Within DFT (PBEsol), ordered In0.5Ga0.5Se in Pmn21 is found to have a volume of 23.7 Å³/atom.

Ru2Rh in Cmcm (-2% biaxial strain parallel to (100)) was studied in DFT (PBEsol), where its volume equals 13.0 Å³/atom.

Within MACE-MPA-0 (machine-learned potential), Zn2InAl3O8 in R-3m is found to have a volume of 10.7 Å³/atom.

InGaO3 in P63/mmc was studied in PET-OMat-S (machine-learned potential), where its volume equals 12.0 Å³/atom. In experiments on it, the volume is 11.42 Å³/atom (diffraction).